Computed values

zinc-blende InSb in F-43m / r2SCANh / E<sub>f</sub>: -0.29 eV atom⁻¹; vs experimental value: formation enthalpy = -30.5 kJ/mol (zincblende, 300 K)
calcium silicon nitride (CaSiN<sub>2</sub>) in Pbca, orthorhombic / r2SCAN+D3 / E<sub>f</sub>: -1.51 eV atom⁻¹
osmium tetroxide (OsO<sub>4</sub>) in C2/c, monoclinic / r2SCAN0 / E<sub>f</sub>: -0.79 eV atom⁻¹; vs experimental value: formation enthalpy = -93.4 kcal/mol (yellow, c II, 298 K)
Ge<sub>3</sub>Lu<sub>5</sub> in P6<sub>3</sub>/mcm, hexagonal / optB86b-vdW / E<sub>f</sub>: -0.81 eV atom⁻¹; vs experimental value: formation enthalpy = -0.965 eV per atom (give or take 0.023, at 298 K)
CTGS (Ca<sub>3</sub>Ga<sub>3</sub>TaSi<sub>2</sub>O<sub>14</sub>) in P321, trigonal / vdW-DF-cx / E<sub>f</sub>: -2.76 eV atom⁻¹
Mn5Si3-type Si<sub>3</sub>Zr<sub>5</sub> / optB88-vdW / E<sub>f</sub>: -0.78 eV atom⁻¹; vs experimental value: formation enthalpy = -613 kJ/mol, or -0.794 eV/atom
monoclinic chromium(II) sulfide / PBE+D3 (remark: D3 may have made this false) / E<sub>f</sub>: -0.65 eV atom⁻¹; vs experimental value: formation enthalpy = -155.65 kJ/mol (monoclinic, 298 K)
ilmenite sodium bismuthate in R-3, rhombohedral / r2SCAN+D3 / E<sub>f</sub>: -1.32 eV atom⁻¹
cubic cadmium selenide in F-43m, cubic / OFR2 / E<sub>f</sub>: -0.67 eV atom⁻¹; vs experimental value: CdSe (P63mc): formation enthalpy = -144 kJ/mol (at 298 K, from vapour pressures and emf measurements)
Ruddlesden-Popper strontium orthotitanate in I4/mmm, tetragonal / DFT-r2SCAN / E<sub>f</sub>: -3.34 eV atom⁻¹; vs experimental value: formation enthalpy = -2287.4 kJ/mol (298 K)
B2 NiAl in Pm-3m / revPBE+D3 / E<sub>f</sub>: -0.71 eV atom⁻¹; vs experimental value: formation enthalpy = -28.3 kcal/mol (CsCl type, 298 K)
B1 strontium selenide / rVV10 / E<sub>f</sub>: -2.11 eV atom⁻¹; vs experimental value: formation enthalpy = -385.8 kJ/mol (298 K)
CuP2 in P21/c / r2SCAN-L / E<sub>f</sub>: -0.14 eV atom⁻¹; vs experimental value: formation enthalpy = -121 kJ/mol (298 K)
LiNO₃ in R-3c, No. 167 / vdW-DF3-opt2 / E<sub>f</sub>: -1.12 eV atom⁻¹; vs experimental value: formation enthalpy = -483.1 kJ/mol (298 K)
cubic Laves phase yttrium dialuminide / DFT-HSE06 / E<sub>f</sub>: -0.60 eV atom⁻¹; vs experimental value: formation enthalpy = -160.4 kJ/mol (Calvet calorimetry)
full-Heusler Ni2HfSn in Fm-3m / BEEF-vdW / E<sub>f</sub>: -0.47 eV atom⁻¹
antimony sulfobromide (SbSBr) in Pnma, orthorhombic / HSEsol / E<sub>f</sub>: -0.48 eV atom⁻¹
Ba<sub>2</sub>In<sub>2</sub>Se<sub>5</sub> in Pbca, orthorhombic / optB88-vdW / E<sub>f</sub>: -1.33 eV atom⁻¹
CoGe<sub>3</sub>La in I4mm, tetragonal / PBE+D3 / E<sub>f</sub>: -0.68 eV atom⁻¹
γ-InSe in R3m / optB88-vdW / E<sub>f</sub>: -0.51 eV atom⁻¹; vs experimental value: formation enthalpy = -118 kJ/mol, or -0.6115 eV/atom (rhombohedral, 298 K)
Bi12TiO20 in I23 / revPBE+D3 / E<sub>f</sub>: -1.38 eV atom⁻¹
Heusler GaHfPd<sub>2</sub> / SCAN / E<sub>f</sub>: -0.78 eV atom⁻¹
rock-salt zirconium carbide in Fm-3m, cubic / revPBE / E<sub>f</sub>: -0.83 eV atom⁻¹; vs experimental value: formation enthalpy = -1.073 eV/atom (298 K)
BrCsI<sub>2</sub>Pb in Pnma, orthorhombic / revTPSS / E<sub>f</sub>: -1.16 eV atom⁻¹